Q: What does r2SCAN-L give for o-Ni₄B₃?
A: The volume is 8.4 A^3/atom.
In the lab, Ni4B3 (Pnma) shows a volume of 8.36 Å³/atom (diffraction).

Q: What does PBE give for cubic rubidium calcium fluoride?
A: The volume is 18.4 A^3/atom.
In experiments on it, the volume is 17.56 Å³/atom (diffraction).

Q: What does r2SCANh give for silver tantalate (R3c, rhombohedral)?
A: The volume is 12.1 A^3/atom.
When it is measured, the volume is 12.10 Å³/atom (diffraction).

Task: estimate the revPBE result for orthorhombic lithium selenogallate.
Answer: volume 25.0 A^3/atom
As measured, LiGaSe2 (Pna21) has a volume of 22.98 Å³/atom (diffraction).

Q: What does BLYP give for CeCoIn5 (P4/mmm)?
A: The volume is 25.1 A^3/atom.
When it is measured, the volume is 22.80 Å³/atom (diffraction).

Task: estimate the vdW-DF-cx result for HoAu₂ (I4/mmm, tetragonal).
Answer: volume 20.0 A^3/atom
Measurements on it find a volume of 20.15 Å³/atom (diffraction).

Task: estimate the rVV10 result for rutile-type osmium dioxide.
Answer: volume 11.1 A^3/atom
Experiment gives OsO2 (P42/mnm) a volume of 10.75 Å³/atom (diffraction).

Q: What does MACE-MPA-0 (a learned potential that was trained on PBE), at its own relaxed structure and not DFT's give for Ta5Ge3 (I4/mcm)?
A: The volume is 16.6 A^3/atom.

Task: estimate the r2SCAN+rVV10 result for calcium hexaboride (Pm3̄m, cubic).
Answer: volume 10.1 A^3/atom
Experimentally, CaB6 (Pm-3m) has a volume of 10.17 Å³/atom (diffraction).

Task: estimate the AM05 result for CuAlTe2 (I-42d).
Answer: volume 27.1 A^3/atom

Q: What does r2SCAN0 give for C15 GdFe2 (Fd-3m)?
A: The volume is 18.3 A^3/atom.

Q: What does BLYP give for Na₂SrGeS₄ (R3c, rhombohedral)?
A: The volume is 25.4 A^3/atom.
Measurements on Na2SrGeS4 (R3c) find a volume of 23.15 Å³/atom (296 K, diffraction).

Q: What does LDA give for CsCdAuS₂ (Cmme, orthorhombic)?
A: The volume is 25.9 A^3/atom.
Experimentally, CsCdAuS2 (Cmme) has a volume of 27.93 Å³/atom (diffraction).

Q: What does RPBE give for θ-Fe₄Al₁₃?
A: The volume is 14.7 A^3/atom.

Task: estimate the HSE06+D3 result for omeiite (OsAs2) (Pnnm).
Answer: volume 16.2 A^3/atom
When OsAs2 (Pnnm) is measured, the volume is 16.66 Å³/atom (298 K, diffraction).

Task: estimate the PBE0 result for sillenite bismuth silicon oxide.
Answer: volume 15.9 A^3/atom
In the lab, it shows a volume of 15.63 Å³/atom (diffraction).

Task: estimate the PBEsol result for chromium monoboride (Cmcm, orthorhombic).
Answer: volume 8.1 A^3/atom
Experiment gives CrB (Cmcm) a volume of 8.55 Å³/atom (diffraction).

Q: What does AM05 give for C15 ScNi₂?
A: The volume is 13.2 A^3/atom.
Experimentally, it has a volume of 13.72 Å³/atom (diffraction).

Task: estimate the r2SCAN+D4 result for C15 TaCo₂.
Answer: volume 12.8 A^3/atom
In experiments on it, the volume is 12.59 Å³/atom (diffraction).

Task: estimate the HSEsol result for zinc-blende boron phosphide (F4̄3m, cubic).
Answer: volume 11.4 A^3/atom
In the lab, it shows a volume of 11.68 Å³/atom (diffraction).

Q: What does revTPSS give for spinel ZnCr₂Se₄?
A: The volume is 20.7 A^3/atom.

Q: What does r2SCAN give for cubic silicon pyrophosphate (Pa3̄, cubic)?
A: The volume is 11.2 A^3/atom.
In the lab, SiP2O7 (P21/c) shows a volume of 11.01 Å³/atom (diffraction).

Task: estimate the HSE06 result for Cs2Cd3Te4 (Ibam).
Answer: volume 39.9 A^3/atom
Experimentally, it has a volume of 37.08 Å³/atom (diffraction).

Q: What does optB88-vdW give for erbium aluminum garnet (ErAG)?
A: The volume is 10.8 A^3/atom.
Experimentally, it has a volume of 10.75 Å³/atom (295 K, diffraction).

Q: What does RPBE give for boron nitride (F4̄3m, cubic)?
A: The volume is 6.0 A^3/atom.
As measured, it has a volume of 5.91 Å³/atom (diffraction).

Task: estimate the PBEsol result for antifluorite dirubidium oxide.
Answer: volume 25.0 A^3/atom
As measured, Rb2O (Fm-3m) has a volume of 25.52 Å³/atom (diffraction).

Q: What does HSE06+D3 give for EuBiW₂O₉ (Pnma, orthorhombic)?
A: The volume is 13.7 A^3/atom.
When EuBiW2O9 (Pnma) is measured, the volume is 13.99 Å³/atom (293 K, diffraction).

Task: estimate the LDA result for α-Bi₂O₂(SeO₃) (Aem2, orthorhombic).
Answer: volume 15.2 A^3/atom
In the lab, it shows a volume of 15.91 Å³/atom (293 K, diffraction).

Task: estimate the LAK result for thallium lead iodide (Cmcm, orthorhombic).
Answer: volume 44.9 A^3/atom
Experimentally, TlPbI3 (Cmcm) has a volume of 40.81 Å³/atom (diffraction).

Task: estimate the PBEsol result for Cs₂AgVS₄ (Fddd, orthorhombic).
Answer: volume 29.9 A^3/atom
Experiment gives it a volume of 30.87 Å³/atom (diffraction).

Task: estimate the LDA result for LiCrGe2O6 (P21/c).
Answer: volume 10.3 A^3/atom
As measured, it has a volume of 10.79 Å³/atom (295 K, diffraction).

Q: What does OFR2 give for chalcopyrite zinc tin arsenide?
A: The volume is 24.8 A^3/atom.
In the lab, it shows a volume of 25.04 Å³/atom (diffraction).